{"compound": "CsLaO₂", "space_group": "P6₃/mmc", "method": "HSE06@PBE", "calculated band gap [eV]": 4.4}
{"compound": "Y₃Sc₂Al₂N₇", "space_group": "R3m", "method": "GGA-PBE", "volume [A^3/atom]": 12}
{"compound": "CsVMo₂O₈", "space_group": "P3̄m1", "system": "P = 8 GPa", "method": "GGA-PBEsol", "volume [A^3/atom]": 16, "lab value": "CsVMo2O8 (P-3m1) at ambient pressure: volume = 18.45 Å³/atom (diffraction)"}
{"compound": "W₃NbS₄Te₄", "space_group": "Pm", "system": "(010) biaxial strain, ε = -1.2%", "method": "r2SCAN+D3(BJ)", "volume [A^3/atom]": 22}